intermetallic PdAuIn8 in C222; PBEsol; volume: 23.7 Å³ per atom
scandium bismuth oxide Sc3BiO6 in R-3, R3-type order, 12% pairs of dissimilar atoms; PBE (remark: doubtful: it includes the strain energy of another functional's geometry); energy relative to the R3 order with 50% unlike pairs: 19.73 meV/atom
In4P2AsSb in P-4m2, under an applied pressure of 2 GPa; PBE; volume: 28.3 Å³ per atom
CdZn4S4Se in R3m, +0.75% equibiaxial strain in (0001); PBEsol; strain normal to the (0001) plane: -0.505 %
ordered Ta0.5Nb0.5C in R-3m, under an applied pressure of 1.5 GPa; r²SCAN; density of states within about 0.2 eV of the Fermi level: 0.324 states/eV per atom; mean Fermi velocity: 7.867 10⁵ m/s
tungsten titanium molybdenum telluride WTiMo2Te8 in Pmm2; r²SCAN (remark: doubtful: it includes the strain energy of another functional's geometry); formation energy: -0.31 eV per atom
ordered HgSe0.5S0.5 in P-4m2; Stillinger-Weber (force field); volume: 26.6 Å³ per atom
barium scandium titanium oxide BaSc2TiO6 in Imm2; PBEsol; hole mass (harmonic mean over directions): 1.612 m_e; shear modulus (Hill average): 61.52 GPa; Young's modulus (Hill average): 160.5 GPa; Poisson's ratio (Hill average): 0.305; longitudinal speed of sound in a polycrystal: 6.683 km/s
HfMoN2 in P-6m2, -1% biaxial strain in the (0001) plane; r²SCAN; lowest optical phonon at the zone centre (negative if imaginary): 104.6 cm⁻¹
yttrium iron cobalt hydride YFe2CoH6 in Amm2; PBEsol; magnetic moment: 0.31 μB per atom
CsMnSnF7 in Cmcm; PBE+U; volume: 16.2 Å³ per atom
Mn3Co6Ga2Si in I4/mmm; PBE; magnetic moment: 1.09 μB per atom
scandium tantalum oxide ScTaO4 in P-4m2; AM05; calculated band gap: 2.57 eV
orthorhombic CrVO4, under uniaxial strain of -1% in the [001] direction; SCAN (remark: doubtful); hole mass (harmonic mean over directions): 2.095 m_e
barium vanadium oxide Ba5V5O14 in P-3m1; PBE+U; volume: 15.1 Å³ per atom
silver palladium gold antimonide AgPd2AuSb2 in P3m1; PBE; density of states within about 0.2 eV of the Fermi level: 0.414 states/eV per atom
CrVO3 in R32, +2% biaxial strain in the (0001) plane, other dimensions held; PBE+U; magnetic moment: 0.00 μB per atom
Al2O3 in R-3; r2SCAN+D3(BJ); volume: 8.8 Å³ per atom; vs measured: Al2O3 (R-3c): volume 8.47 Å³/atom (diffraction)
cadmium nickel selenide Cd4NiSe5 in R3m, under an applied pressure of 2 GPa; LDA; density of states within about 0.2 eV of the Fermi level: 0.299 states/eV per atom; spin polarisation near the Fermi level: -7.47 %; largest spin moment on one atom: 0.551 μB
AsGa2AlN4 in P-4m2, under an applied pressure of 6 GPa; r2SCAN+D4; volume: 11.6 Å³ per atom
HfNbGe2O8 in P-4m2; PBE; density of states within about 0.4 eV of the Fermi level: 0.177 states/eV per atom
intermetallic CoPdMn in I4mm; PBE (remark: not the ground state); volume: 13.5 Å³ per atom
wurtzite AlSb in P63mc; GW (G0W0@PBE); calculated band gap: 1.70 eV; vs measured: AlSb (F-43m): band gap 1.58 eV (indirect)
KLi2PS4 in I-42m; LDA; lowest optical phonon at the zone centre (negative if imaginary): 76.35 cm⁻¹
W in Im-3m; revPBE; elastic constant C44: 141.6 GPa; vs measured: C44 160 GPa (bcc)
InAlN2 in Cm; SevenNet-0 (machine-learned potential); formation energy: -0.61 eV per atom
ordered Ga0.8In0.2N in R-3m; PBEsol0; calculated band gap: 2.38 eV; vs measured: Ga0.8In0.2N (alloy, P63mc): band gap 2.4 eV (film, 298 K, n-type, corrected for Fermi energy using interpolated electron mass, resonant Raman scattering)
calcium cadmium oxide Ca3CdO4 in Cmmm, under uniaxial strain of -1.5% in the [100] direction; PBEsol; lattice constant a: 6.589 Å; lattice constant b: 9.549 Å; lattice constant c: 3.388 Å; density: 4.622 g/cm³; mean distance to the nearest neighbour: 2.355 Å; shortest distance from Ca to its first shell of neighbours: 2.346 Å
SrZnH2F2 in Cmmm; PET-MAD-S 1.6+D3(BJ) (machine-learned potential); formation energy: -1.70 eV per atom
zinc-blende CdS in F-43m; SevenNet-l3i5+D3(BJ) (machine-learned potential); volume: 25.2 Å³ per atom; vs measured: volume 24.81 Å³/atom (diffraction)
tetragonal WO3 in P4/nmm, +2.25% strain along the [001] axis, no transverse cell relaxation; PBEsol; energy relative to the unstrained cell: 3.892 meV/atom; uniaxial stress, positive in tension: 4.046 GPa
ordered Si0.5Ge0.5 in P3m1; LDA; formation energy: 0.02 eV per atom